Computed values

1. ScAlN2 (scandium aluminum nitride) (space group P-4m2), +2% biaxial strain parallel to (110): DD-RSH-CAM calculated band gap Eg 3.93 eV
2. BaCaAg2As2 (barium calcium silver arsenide) (space group P-3m1), +1% biaxial strain parallel to (11-20): BEEF-vdW strain energy Es 1.213 meV per atom, ⟨σ∥⟩ (tension positive) 0.780 GPa
3. Mn2OsSi (manganese osmium silicide) (space group F-43m): HSE06 (remark: not the ground state) magnetic moment 2.00 μB per atom
4. LaSc3Se4O4 (space group C2): r2SCAN volume 17.0 Å3/atom
5. Ga2In2PAs3 (space group P3m1), [0001] axis strained uniaxially by +1.2%: vdW-DF2 volume 29.0 Å3/atom
6. Tl2Se5 (thallium selenide) (space group I4/m): LDA ΔEf -0.05 eV atom⁻¹
7. W-Mo compound WMo7 (space group I4/mmm): PBEsol calculated band gap Eg 0.00 eV
8. TaAlPt3 (space group Cmcm): HSE06 ΔEf -0.96 eV atom⁻¹
9. In5PAs2Sb2 (space group Imm2): r2SCAN volume 30.4 Å3/atom
10. Au-Ag-Bi-In compound Au2AgBi3In2 (space group C222): SevenNet-l3i5 (machine-learned potential) (remark: doubtful: it relaxed to a cell whose proportions differ from the given one's by over 8%) frequency of the lowest Γ-point optical mode (negative values denote imaginary frequencies) -28.40 cm-1
11. Al6Sn5 (space group R-3c): r2SCAN density ρ 4.524 g cm⁻³, average nearest-neighbour interatomic distance 2.717 Å, cell parameter a 12.34 Å, c-axis lattice parameter 12.62 Å, avg. 1NN shell distance (Sn site) 2.788 Å
12. SiGe4C (space group P3m1): HSEsol compression modulus 99 GPa
13. AgFr2AsCl6 (space group Fm-3m), +1.2% biaxial strain parallel to (001): PBEsol volume 28.0 Å3/atom
14. KAuSe2 (potassium gold selenide) (space group P4/mbm), -1% biaxial strain parallel to (100): HSE06 calculated smallest valence-to-conduction band gap at the same k-point 2.033 eV, strain energy Es 1.125 meV per atom, ⟨σ∥⟩ (tension positive) -0.636 GPa
15. SrPdH4 (space group Immm), +1.5% shear strain between [001] and [100]: PET-OMAD-S (machine-learned potential) strain energy Es 0.069 meV per atom, τ 0.112 GPa
16. ditantalum pentoxide (space group Cmmm), 6 GPa: B3PW91 calculated smallest valence-to-conduction band gap at the same k-point 4.518 eV [measured: Ta2O5 (Amm2) at ambient pressure: band gap 4.0 eV (powder, diffuse reflectance)]
17. LiTiNO (space group Pmmn): LDA (remark: doubtful: it includes the strain energy of another functional's geometry) ΔEf -2.37 eV atom⁻¹
18. TlGeSbI6 (space group P312): r2SCAN effective mass of electrons 0.45 mₑ
19. Ca4AsSbO (space group I4mm), +1.6% biaxial strain parallel to (100): evGW@r2SCAN (remark: doubtful: differences from other cells or methods may come from unequal k-meshes, smearings or other settings) calculated smallest valence-to-conduction band gap at the same k-point 2.877 eV
20. Ag-In-Cu-Sn compound Ag3InCu2Sn2 (space group Amm2): r2SCAN density of states within about 0.2 eV of the Fermi energy 0.233 states/eV per atom
21. La2TiNbGe2 (space group P-4m2): PBEsol (remark: without LO-TO splitting) highest Γ-point phonon frequency 264 cm-1
22. Sr2MgH6 (strontium magnesium hydride) (space group P-3m1): PBEsol+D3(BJ) volume 11.3 Å3/atom
23. HfAg2Br5Cl (space group Cm): r2SCAN+rVV10 (remark: doubtful) reciprocal of the direction-averaged inverse hole effective mass 1.667 mₑ
24. Co3Al2Ge2 (cobalt aluminum germanide) (space group Immm), -0.5% biaxial strain parallel to (100): r2SCAN (remark: without LO-TO splitting) highest Γ-point phonon frequency 398 cm-1
25. CaCdSi (calcium cadmium silicide) (space group F-43m), in the CaMgSi lattice: TASK calculated smallest valence-to-conduction band gap at the same k-point 1.560 eV
26. GaTlSSe (space group C2/m): r2SCAN+rVV10 effective mass of electrons 0.24 mₑ
27. Ag-In compound AgIn2 (space group Fm-3m): LDA (remark: without LO-TO splitting) highest Γ-point phonon frequency 140 cm-1
28. Zr2CSb (space group R-3m): r2SCAN density of states within about 0.2 eV of the Fermi energy 0.521 states/eV per atom, Fermi-surface average of vF 5.216 10⁵ m/s, Drude plasma energy ħω_p averaged over directions 4.890 eV, free-carrier plasma energy in the ab plane 5.571 eV, bare c-axis plasma frequency ωp,c 3.110 eV, orientation-averaged ρλ product 12.18 10⁻¹⁶ Ω m²
29. BeHgCdSe3 (beryllium mercury cadmium selenide) (space group Imm2): r2SCAN reciprocal of the direction-averaged inverse hole effective mass 0.220 mₑ
30. Sr-Co-Al compound SrCo2Al9 (space group P6/mmm): WC volume 17.3 Å3/atom
31. Sn3In3Sr2BaH3 (space group R3): PET-OMat-S (machine-learned potential) volume 25.8 Å3/atom
32. Ag2Rb2SeTe (space group P-6m2), under biaxial strain of -3% in the (10-10) plane, other dimensions fixed: HSE06 average nearest-neighbour interatomic distance 2.973 Å, shortest Se–X distance (X in the first shell) 2.673 Å, longest Se–X distance (X = first-shell neighbor) 2.700 Å